First-principles data

PBE0 gives cubic Rb2KFeF6 a largest atomic moment of 4.12 μB, a magnetisation of 0.00 T and a lead of parallel spins over the best other order of 0.0 meV per magnetic atom.
r²SCAN+rVV10 predicts that CsCdSb (space group P4/nmm) has a volume of 35.9 Å³ per atom.
HSE06+D3 predicts that TlLuO2 (space group R-3m) has a calculated band gap of 2.41 eV.
r²SCAN gives Th3SnGe (space group Cmmm) a density of 10.29 g/cm³, an energy above competing phases of 9 meV/atom, a cohesive energy of 5.66 eV/atom and a states at Fermi level of 0.81 per eV per atom.
r²SCAN+rVV10 predicts that Na2PbS2 (space group Pbcn) has a formation energy of -0.95 eV per atom.
r²SCAN gives BaAg2Si2 (space group I4/mmm) a volume of 21.8 Å³ per atom.
r²SCAN+rVV10 gives AlRuO4 (space group P21/c) a volume of 9.7 Å³ per atom.
r²SCANh predicts that double perovskite Ba2LuTaO6 has a formation energy of -3.50 eV per atom.
r²SCAN predicts that TlCr2Te4 (space group Fd-3m) has a volume of 30.4 Å³ per atom.
r²SCAN predicts that La3FeN4H (space group I4/mcm) has a formation energy of -1.05 eV per atom.
HSE06 predicts that KPt2S3 (space group R-3m) has a formation energy of -0.83 eV per atom.
r²SCAN gives Tc2Be3Zn (space group P63/mmc) a density of 7.57 g/cm³, a cohesive energy of 4.50 eV/atom and a states at Fermi level of 0.456 per eV per atom.
r²SCAN+U fit to orders, mean field predicts that Fe2OF4 (space group I4/mmm) has a mean-field Néel temperature by the fit to orders of 1152 K.
r²SCAN+U gives LiGdW2O8 (space group P2/c) a largest atomic moment of 6.86 μB, a magnetisation of 0.00 T and a lead of parallel spins over the best other order of -1 meV per magnetic atom.
r²SCAN gives LuZrAs (space group I4/mmm) a calculated band gap of 0.00 eV.
r²SCAN+rVV10, harmonic gives RbScF4 (space group Cmc21) a lowest optical phonon at Γ (negative if imaginary) by r2SCAN of 43 cm⁻¹, a highest phonon at Γ without the LO shift by r2SCAN of 589 cm⁻¹, a lowest phonon among the waves that double the cell (negative if imaginary) by r2SCAN of 28 cm⁻¹, a most imaginary phonon (negative, or 0 if there is none) by r2SCAN of 0 cm⁻¹, a top of the phonon spectrum by r2SCAN of 619 cm⁻¹ and a mean phonon frequency by r2SCAN of 241 cm⁻¹.
HSEsol gives Cs2SrPbI6 (space group P4/mmm) a calculated band gap of 2.80 eV.
r²SCAN predicts that Th2Pd2Sn (space group P4/mbm) has a density of 11.03 g/cm³.
HSEsol gives Ca2AsI (space group R-3m) a calculated band gap of 2.14 eV.
r²SCAN predicts that Li2Mg2BN3 (space group P-4m2) has a volume of 11.6 Å³ per atom.
r²SCAN+U predicts that CuCr2O7 (space group P1) (element: Li) has a mean binding energy of Li in the voids of 3.83 eV per atom, a mean voltage on filling with Li of 3.83 V, a swelling on filling with Li of -0.4 %, a Li atoms taken up per formula unit of 1 and an energy above rivals once filled with Li of 48 meV per atom.
r²SCAN predicts that Zr2Mn3Co3Ir2 (space group I-4) has a volume of 14.6 Å³ per atom.
r²SCAN+rVV10 gives CrSeBr (space group Pmmn) a density of 4.94 g/cm³, an energy above competing phases of 9 meV/atom and a cohesive energy of 3.59 eV/atom.
r²SCAN+U gives CrO (space group C2) a largest atomic moment of 3.02 μB, a magnetisation of 0.00 T and a lead of parallel spins over the best other order of -162 meV per magnetic atom.
HSEsol predicts that La4OsBrCl3 (space group P-1) has a volume of 30.9 Å³ per atom.
r²SCAN+U predicts that Na3LiMn2O6 (space group C2/m) has a density of 4.01 g/cm³ and an energy above competing phases of -23 meV/atom.
PBE gives VPd3B (space group Pm-3m) a formation energy of 0.00 eV per atom.
r²SCAN+rVV10 gives La2Os2I (space group P63/mmc) a volume of 28.7 Å³ per atom.
r²SCAN+U gives FeZrF6 (space group P-1) a calculated band gap of 3.23 eV.
PBE predicts that CsCl-type RhAl has a formation energy of -1.08 eV per atom. As measured, it has a formation enthalpy of -212.7 kJ/mol (powder, direct synthesis calorimetry).
PBE gives SiH4 (space group I-43m) a formation energy of 0.00 eV per atom.
r²SCAN predicts that Heusler Ni2MnSn (space group Fm-3m) has a volume of 13.6 Å³ per atom. In the lab, it shows a volume of 13.85 Å³/atom (diffraction).